formula & space group & case & method & remark & result & experiment \\
\hline
Ba3SrPb2S8 & C2 & - & rev-vdW-DF2 & - & formation enthalpy -1.4 eV atom⁻¹ & - \\
GaCuBaSi$_{2}$ & I$\bar{4}$m2, no. 119 & - & LAK & doubtful: it includes the strain energy of another functional's geometry & formation enthalpy -0.2 eV atom⁻¹ & - \\
HfY$_{2}$Mg$_{3}$ & P4/mmm, no. 123 & - & PBEsol & - & ρλ figure of merit for basal-plane transport 21.52 10⁻¹⁶ Ω m²; c-axis resistivity–mean free path product 17.91 10⁻¹⁶ Ω m²; Hill-averaged Poisson ratio 0.300 & - \\
Al$_{4}$Ge & I4/m, no. 87 & - & LDA & - & min. optical phonon freq. at Γ (imag. as negative) 107.3 cm⁻¹ & - \\
Co$_{6}$SiGe$_{2}$ & P$\bar{6}$2m, no. 189 & - & HSE06 & doubtful & V/N 13 Å3/atom & - \\
Ge$_{2}$SSe$_{2}$Te & P3m1, no. 156 & - & r2SCAN+rVV10 & - & min. optical phonon freq. at Γ (imag. as negative) 21.58 cm⁻¹ & - \\
NbSnGe$_{2}$ & Pmc2$_{1}$, no. 26 & - & HSE06 & without LO-TO splitting & highest-frequency Γ mode without LO–TO splitting 272 cm⁻¹ & - \\
InTlCu$_{2}$Se$_{4}$ & I$\bar{4}$, no. 82 & - & LDA & - & V/N 24 Å3/atom & - \\
Cs2RbAsF6 & Fm-3m & - & SOGGA & - & formation enthalpy -2.5 eV atom⁻¹ & - \\
bcc Ta & - & - & r2SCAN & - & electronic density of states near the Fermi level (within about 0.2 eV) 1.276 states/eV per atom; mean magnitude of the group velocity on the Fermi surface 6.141 10⁵ m/s; unscreened plasma energy averaged over polarisation directions 8.856 eV; mean ρ$_{0}$ × λ over crystal directions 4.331 10⁻¹⁶ Ω m² & plasma energy 7.2 eV (295 K, Drude fit) \\
Ru7Al2 & P-3m1 & on the lattice of Fe7Al2 & r2SCAN & doubtful; without LO-TO splitting & highest-frequency Γ mode without LO–TO splitting 459 cm⁻¹ & - \\
ZnZr$_{3}$ & Pm$\bar{3}$n, no. 223 & - & r2SCAN & - & V/N 21 Å3/atom & - \\